Crystal & Space group & System & Method & Remark & Result & experiment \\
\hline
SeTeZn$_2$ & #3 & biaxial ε$_∥$ = +1.2%, (100) plane & MACE-MPA-0 (machine-learned potential) & - & volume 24.3 Å³/atom & - \\
Al$_5$C$_3$N & #186 & - & PBEsol & - & energy of formation -0.38 eV/atom & - \\
Al$_3$As$_3$In$_2$P$_2$ & #160 & biaxial ε$_∥$ = -1%, (11$\bar{2}$0) plane & RPBE & - & volume 25.2 Å³/atom & - \\
Al$_2$Sn & #71 & biaxial ε$_∥$ = +1.6%, (010) plane & PBE & - & density of states within about 0.2 eV of the Fermi level 0.470 states/eV per atom; mean Fermi velocity 13.67 10⁵ m/s; mean in-plane stress, positive in tension 1.225 GPa & - \\
sodium magnesium fluoride & #62 & - & PBEsol & - & lowest optical phonon at the zone centre (negative if imaginary) 89.48 cm⁻¹; mean electronic relative permittivity 1.958; long-wavelength refractive index (mean over directions) 1.399 & refractive index = 1.364 (at 589 nm, 298 K, mean refractive index in sodium light) \\
Al$_8$FeLa$_2$ & #123 & - & r2SCAN+rVV10 & - & theoretical band gap 0.00 eV & - \\
CoGeNiSi & #4 & biaxial ε$_∥$ = -1.5%, (010) plane & PBEsol & - & volume 11.4 Å³/atom & - \\
Cr$_2$FeNa$_3$O$_6$ & #12 & - & r2SCAN & - & net moment 0.00 μB/atom & - \\
Ge2As2STe4 & R3m & +2% biaxial strain in the (0001) plane, other dimensions held & LDA & - & theoretical band gap 0.29 eV & - \\
LiScHfZrO6 & I-4 & - & PBE & - & hole mass (harmonic mean over directions) 1.269 m_e & - \\
MgPb$_2$SSe$_2$ & #71 & - & PBEsol & - & energy of formation -0.75 eV/atom & - \\
Cd$_3$S$_3$Se$_2$Zn$_2$ & #8 & - & PET-OMAD-S (machine-learned potential) & - & lowest optical phonon at the zone centre (negative if imaginary) 41.85 cm⁻¹ & - \\
gray selenium (Se) & - & - & PBE+D3(BJ) & - & theoretical band gap 0.42 eV & band gap = 1.79 eV (hexagonal (grey, metallic), 300 K) \\
Al$_6$AsSb$_5$ & #8 & - & r2SCAN & - & energy of formation -0.30 eV/atom & - \\
CdPbO2 & - & sheet, +2% biaxial strain in its plane & PBE & - & theoretical band gap 1.54 eV & - \\
AsGa$_6$P$_5$ & #156 & [0001], [1$\bar{1}$00] shear strain component = +6.75% & PBEsol & - & lowest optical phonon at the zone centre (negative if imaginary) 43.57 cm⁻¹ & - \\
Fe$_4$LaP$_{12}$ & #204 & biaxial ε$_∥$ = -1%, (001) plane & PBEsol & - & volume 13.4 Å³/atom & unstrained Fe4LaP12 (Im-3): volume = 14.13 Å³/atom (diffraction) \\
Ge$_3$SnTe$_4$ & #8 & ε$_{biax}$ = +2.4% in the (001) plane, all other strains zero & MACE-MPA-0 (machine-learned potential) & - & energy relative to the unstrained cell 6.501 meV/atom; mean in-plane stress, positive in tension 1.397 GPa & - \\
B2 ScCu & Pm-3m & - & LDA & - & bulk modulus 108 GPa & - \\
Al$_3$InO$_6$ & #146 & - & PBE+D3 & - & theoretical smallest direct gap 3.810 eV & - \\
GeSi & #119 & biaxial ε$_∥$ = -2.4%, (001) plane & GFN1-xTB (tight binding) & - & lowest optical phonon at the zone centre (negative if imaginary) 69.09 cm⁻¹ & - \\
Hf3ZrN2 & Amm2 & at 5 GPa & AM05 & - & theoretical band gap 0.00 eV & - \\
Ti5MnSn5 & Immm & - & PBE & - & largest spin moment on one atom 3.210 μB & - \\
Au$_4$P$_4$PbSn & #38 & at 2 GPa & PBE & - & theoretical band gap 0.00 eV & - \\
Co$_2$FeMnNi$_4$ & #25 & under uniaxial strain of +2% in the [100] direction & MACE-MPA-0 (machine-learned potential) & - & energy relative to the unstrained cell 2.008 meV/atom; uniaxial stress, positive in tension 2.982 GPa & - \\
B$_4$Co$_3$LaO$_{12}$ & #155 & - & LDA+U & - & mean electron mass 2.34 m_e & - \\
MoSeTe & #187 & biaxial ε$_∥$ = -1%, (0001) plane & LDA & without LO-TO splitting & top optical phonon 340 cm-1 & - \\
titanium orthosilicate & #51 & biaxial ε$_∥$ = +2.25%, (001) plane & vdW-DF-cx & - & volume 21.0 Å³/atom & - \\
AsPS$_8$Sb$_2$ & - & two-dimensional crystal & r2SCAN & - & mean electron mass 0.56 m_e & - \\
CGeSiSn & #156 & at 12 GPa & PBE & - & volume 16.8 Å³/atom & - \\
GeNiPt & #6 & - & PBEsol & - & volume 13.6 Å³/atom & - \\
SrAg2Si2 & I4/mmm & - & r2SCAN & - & density of states within about 0.2 eV of the Fermi level 0.279 states/eV per atom & - \\